Simulation summary

We ran r2SCAN on the (110) surface of orthorhombic Pt2PdSi (space group Pnma) and found that its E_vac − EF is 5.28 eV.
When the (101) surface of triclinic MoAs2Se (space group P-1) is calculated with r2SCAN, the E_vac − EF is 4.70 eV.
When the (001) surface of monoclinic Zn2Al4Cr3Te12 (space group C2/m) is calculated with r2SCAN+rVV10, the E_vac − EF is 4.47 eV.
When the (10-10) surface of Zr3GeC2 (space group P63/mmc) is calculated with r2SCAN, the E_vac − EF is 3.72 eV.
When the (001) surface of KIr2O4 (space group P21/m) is calculated with r2SCAN, the E_vac − EF is 1.09 eV.
We ran r2SCAN on the (001) surface of tetragonal SrRu2As2 (space group I4/mmm) and found that its E_vac − EF is 1.56 eV.
We ran r2SCAN on the (001) surface of SmRu2Ge2 (space group I4/mmm) and found that its E_vac − EF is 2.53 eV.
We ran r2SCAN on the (001) surface of Mg5Hf13N16 (space group P2/m) and found that its E_vac − EF is 4.42 eV.
We ran r2SCAN on the (041) surface of AcSnGe (space group Cmcm) and found that its E_vac − EF is 3.73 eV.
We ran r2SCAN on the (103) surface of Y2RuIr (space group P4/mmm) and found that its E_vac − EF is 3.52 eV.
We ran r2SCAN on the (001) surface of tetragonal La3Ga14Pb2 (space group I4/mmm) and found that its E_vac − EF is 3.85 eV.
When the (10-14) surface of rhombohedral Sc2AsS (space group R-3m) is calculated with r2SCAN, the E_vac − EF is 3.25 eV.
We ran r2SCAN on the (11-21) surface of hexagonal LaNi2Rh3 (space group P6/mmm) (NM calculation) and found that its E_vac − EF is 4.15 eV.
We ran PBEsol on the (100) surface of tetragonal Zr3Sb (space group P42/n) and found that its E_vac − EF is 3.59 eV.
When the (331) surface of cubic MnFeCo2 (space group Fm-3m) is calculated with r2SCAN, the E_vac − EF is 4.32 eV.
When the (101) surface of tetragonal MgIr2O6 (space group P42/mnm) is calculated with r2SCAN, the E_vac − EF is 5.46 eV.
We ran r2SCAN on the (21-30) surface of hexagonal Ti2CoAl3 (space group P63/mmc) and found that its E_vac − EF is 4.05 eV.
When the (110) surface of orthorhombic Ir2CuB (space group Cmcm) is calculated with r2SCAN, the E_vac − EF is 5.19 eV.
We ran r2SCAN on the (02-21) surface of rhombohedral Hf2W3Re (space group R-3m) and found that its E_vac − EF is 4.23 eV.
When the (110) surface of tetragonal NiRhAs (space group P4/nmm) (NM calculation) is calculated with r2SCAN+rVV10, the E_vac − EF is 4.73 eV.
We ran r2SCAN on the (12-35) surface of rhombohedral TaW2Mo2 (space group R-3m) and found that its E_vac − EF is 4.09 eV.
When the (0001) surface of 2H-niobium diselenide is calculated with r2SCAN+rVV10, the E_vac − EF is 5.64 eV. In the lab, NbSe2 (P63/mmc) shows a work function of 5.9 eV.
We ran r2SCAN on the (110) surface of TbNi2P (space group Pnma) (no spin) and found that its E_vac − EF is 3.54 eV.
When the (110) surface of L12 Cu3Ag is calculated with r2SCAN+rVV10, the E_vac − EF is 4.52 eV.